Calculated properties

Within DFT-PBEsol, a (100) slab of ScTaB2 (space group Pmn21) (6.3 Å film) is found to have a nearest-neighbor distance averaged over all atoms of 2.049 Å, a vertical distance between the film's topmost and bottommost nuclei of 5.089 Å and a shortest interatomic distance of 1.731 Å.
Within HSE06@PBE, the (100) surface of β-Ga2O3 (space group C2/m) (11.9 Å film) is found to have a CBM depth below vacuum of 4.44 eV. Experiment gives it an electron affinity of 4 eV (single crystal, (100) face, photoemission spectroscopy).
A (100) slab of Sr4CuCoN4 (space group C2/m) (18.6 Å film) was studied in DFT (r2SCAN), where its E_surf equals 0.71 J/m^2.
Within DFT (LDA), Cl at the Te position in PtSeTe (space group P3m1) (1 in 9) (remark: doubtful: it includes the strain energy of another functional's geometry) is found to have a ΔE_sub of -0.12 eV.
A (11-20) slab of NaLaO2 (space group R-3m) (7.2 Å film) was studied in DFT (LDA), where its IP equals 3.96 eV.
Within DFT-PBEsol, a (11-20) slab of In4GaPAs4 (space group R3m) (4.2 Å film) is found to have a nearest-neighbor distance averaged over all atoms of 2.504 Å, a vertical distance between the film's topmost and bottommost nuclei of 2.824 Å and a shortest interatomic distance of 2.319 Å.
A (001) slab of B1 NaCl (14.0 Å film) was studied in SCAN, where its calculated lowest direct bandgap equals 5.910 eV. Experiment gives bulk NaCl (Fm-3m) an optical gap of 7.9 eV (lowest absorption peak).
Within DFT-PBEsol, Pb3HfZrTiO9 (space group P3m1) is found to have a mean electronic dielectric constant ε_∞ of 6.605, a static refractive index n(0) averaged over directions of 2.570 and a birefringence (n_e − n_o) of -0.078.
The (11-20) surface of HgZnTe2 (space group R3m) (6.7 Å film) was studied in RPBE, where its CBM depth below vacuum equals 3.61 eV.
A (11-20) slab of LiMoC2 (space group R-3m) (4.6 Å film) was studied in DFT (LDA), where its electronic density of states near the Fermi level (within about 0.2 eV) equals 0.488 states/eV per atom.
Within PBE+D3(BJ), a (100) slab of In2Ga3PAs4 (space group I-4m2) (8.2 Å film) (remark: doubtful: it includes the strain energy of another functional's geometry) is found to have an E_surf of 0.76 J/m^2.
A neutral vacant Ba site in cubic perovskite BaSnO3 (35-atom cell) was studied in DFT-PBEsol, where its mean radial shift ⟨Δr⟩ of the defect's first neighbours (negative if inward) equals 0.123 Å and its maximum displacement of a host atom from its unrelaxed position equals 0.141 Å.
Within PBE+D3, Bi4ZnCdS8 (space group I-4) is found to have a calculated bandgap energy of 1.08 eV.
A (001) slab of pyrite-type PtP2 (8.6 Å film) was studied in DFT (LDA), where its E_vac − E_F equals 5.49 eV.
Within DFT-PBE, InGaPAs (space group I212121) is found to have a bulk modulus of 60 GPa.
Within DFT-PBE, a slab cut parallel to the (001) plane of InGaBi2 (about 15 Å thick) (remark: doubtful) is found to have an electronic density of states near the Fermi level (within about 0.2 eV) of 0.362 states/eV per atom.
Within r2SCAN+rVV10, a free-standing 2D crystal of tungstenite (WS2) (space group P63/mmc) (2 layers) is found to have a nearest-neighbor distance averaged over all atoms of 2.408 Å, a separation of the outermost nuclei along the surface normal of 9.397 Å and a mean spacing of neighbouring layers of 6.270 Å.
A (11-20) slab of alpha-LiGaO2 (space group R-3m) (7.3 Å film) was studied in HSE06@PBE, where its calculated bandgap energy equals 4.12 eV. Experimentally, bulk LiGaO2 (Pna21) has a band gap of 5.2 eV.
A (001) slab of low cristobalite (SiO2) (21.1 Å film) was studied in AM05 (remark: doubtful), where its E_vac − E_F equals 8.06 eV. Experiment gives SiO2 (phase not stated) a work function of 5 eV.
Within PET-OMat-S (machine-learned potential), a neutral vacant P site in In2PN (space group P-4m2) (32-atom cell, from the pure elements) is found to have an E_f of 0.71 eV.
Within DFT-PBEsol, a neutral C vacancy in Hf4CN3 (space group Pm-3m) (32-atom cell) is found to have an electronic density of states near the Fermi level (within about 0.4 eV) of 0.314 states/eV per atom.
Within hybrid DFT (HSE06), TiGeSi2O8 (space group Immm) is found to have a calculated largest E_g near the Fermi energy of 3.424 eV and a calculated energy gap between occupied and unoccupied states of 3.424 eV.
The (010) surface of TaWMo2 (space group Cmm2) (11.4 Å film) was studied in DFT (r2SCAN), where its E_surf equals 3.04 J/m^2.
Within DFT-PBEsol, the (100) surface of HgGeSe2 (space group Pmn21) (3.9 Å film) is found to have an IP of 5.53 eV.
The (100) surface of AgIn (space group C2/m) (7.2 Å film) was studied in DFT (r2SCAN), where its calculated bandgap energy equals 0.00 eV.
A (100) slab of CuGaS2 (space group Pmn21) (5.7 Å film) was studied in PW91, where its IP equals 5.43 eV.
Within PET-OMat-S (machine-learned potential), a neutral vacant In site (4-fold site) in In2Al4N5P (space group P3m1) (36-atom cell, from the pure elements) is found to have an E_f of 4.84 eV.
The (110) surface of rock-salt PbTe (space group Fm-3m) (9.1 Å film) was studied in HSE03, where its calculated lowest direct bandgap equals 1.249 eV. As measured, bulk PbTe (rocksalt, Fm-3m) has a smallest direct gap of 0.32 eV (300 K, direct).
A (0001) slab of Zr3N2 (space group R-3c) (10.5 Å film) was studied in DFT (LDA), where its electronic density of states near the Fermi level (within about 0.2 eV) equals 0.765 states/eV per atom.
Within EAM (force field), Ti4AgCu (space group P4/mmm) is found to have a mean atomic volume of 16.8 Å³ per atom.
The (11-20) surface of ZrTi2 (space group P-6m2) (7.0 Å film) was studied in DFT (LDA), where its electronic density of states near the Fermi level (within about 0.2 eV) equals 1.964 states/eV per atom.
YGaSc3InN6 (space group Cm) was studied in PET-OMAD-S (machine-learned potential), where its formation energy equals -1.30 eV per atom.